Calculated properties

## α-Al2O3 in R-3c, -2.4% biaxial strain in the (0001) plane
PBE results
static dielectric constant κ: 10
experiment: unstrained Al2O3 (R-3c): static permittivity = 9 (substrate ceramic, at 1 MHz)

## LiHS in Pmc21, -3% uniaxial strain along [010]
PBEsol results
static dielectric constant κ: 6

## rutile ZnF2 in P4_2/mnm, shear strain of +2.25% between the [001] and [100] directions
PBE results
static dielectric constant κ: 9

## HfTiO4 in Pnc2, lattice fixed to that of SnHfO4
PBEsol results
static dielectric constant κ: 51
experiment: unstrained HfTiO4 (Pbcn): static permittivity = 33.3 (ceramic, quenched (high) form)

## GaN, (11-20)-plane biaxial strain: +3.6%
PBEsol results
remark: doubtful
static dielectric constant κ: 12
experiment: unstrained GaN (P63mc): static permittivity = 9 (300 K)

## Cd2SSe in R3m
PBE results
remark: doubtful
static dielectric constant κ: 12

## SnSiO4 in I-4, -0.5% biaxial strain in the (110) plane
PBEsol results
static dielectric constant κ: 5

## Mo2K3O7Br in P6_3/mmc
PBEsol results
static dielectric constant κ: 10

## SrBaF4 in P4/mmm
PBEsol results
static dielectric constant κ: 8

## Cu3TeS3Cl in R3m, (0001)-plane biaxial strain: +2%
PBEsol results
remark: doubtful
static dielectric constant κ: 14

## CuLaOSe in P4/nmm, ε_[100] = -2%, uniaxial
PBEsol results
static dielectric constant κ: 20

## Zr2TiHfO8 in I-42m, (001)-plane biaxial strain: +1.5%
r2SCAN results
static dielectric constant κ: 39

## Zn2TeSe in P-4m2, ε_biax = +1% in the (100) plane, all other strains zero
PBE results
remark: doubtful
static dielectric constant κ: 12

## ZnMg2O3 in P-3m1, ε_[0001] = +1.6%, uniaxial
r2SCAN+D4 results
static dielectric constant κ: 14

## Ba2S3 in I4_1md, ε_[001] = +1.5%, uniaxial
PBEsol results
static dielectric constant κ: 15

## BN in F-43m, (111)-plane biaxial strain: +1.5%
PBE results
static dielectric constant κ: 7
experiment: unstrained BN (cubic, F-43m): static permittivity = 7.1 (300 K, IR reflectivity)

## 4H-SiC, ε_biax = +3% in the (0001) plane, all other strains zero
PBE results
static dielectric constant κ: 11
experiment: unstrained SiC (4H, P63mc): static permittivity = 9.8 (300 K)

## Al4P3As in Cm
PBEsol results
static dielectric constant κ: 11

## PbSb2O6-type SrSb2O6
PBE results
static dielectric constant κ: 9

## SnHf2SiO8 in Cmm2
PBE results
static dielectric constant κ: 25

## half-Heusler SnPdTi in F-43m
PBEsol results
remark: doubtful
static dielectric constant κ: 28

## Mg2STe in P3m1, (0001)-plane biaxial strain: -2%
PBEsol results
static dielectric constant κ: 8

## defect chalcopyrite Ga2ZnSe4, (001)-plane biaxial strain: -2%
PBEsol results
static dielectric constant κ: 11

## Al2CS in R3m, (0001)-plane biaxial strain: -1%
PBE results
static dielectric constant κ: 11

## anatase-type SnO2 in I41/amd
PBE results
static dielectric constant κ: 10
experiment: SnO2 (P42/mnm): static permittivity = 9 (ceramic)

## AlN, (10-10)-plane biaxial strain: +1%
PBE results
static dielectric constant κ: 9
experiment: unstrained AlN (wurtzite, P63mc): static permittivity = 8.5 (300 K)

## ThO2 in Fm-3m, +1% biaxial strain in the (001) plane
PBEsol results
static dielectric constant κ: 21
experiment: unstrained ThO2 (Fm-3m): static permittivity = 18.9 (low-frequency dielectric measurement)

## 2H-WSe2 in P6_3/mmc, ε_[0001] = -3%, uniaxial
PBE+D3(BJ) results
static dielectric constant κ: 14
experiment: unstrained WSe2 (P63/mmc): static permittivity = 9 (along c)

## In2MoO6 in P-31m
PBEsol results
static dielectric constant κ: 41

## wurtzite CuI, ε_[0001] = +0.8%, uniaxial
PBE results
remark: doubtful
static dielectric constant κ: 8
experiment: unstrained CuI (phase not stated): static permittivity = 6.5 (4 K)

## Zn5SSe3Te in Imm2
PBE results
remark: doubtful
static dielectric constant κ: 11

## AlScN2 in P3m1
PBE results
static dielectric constant κ: 12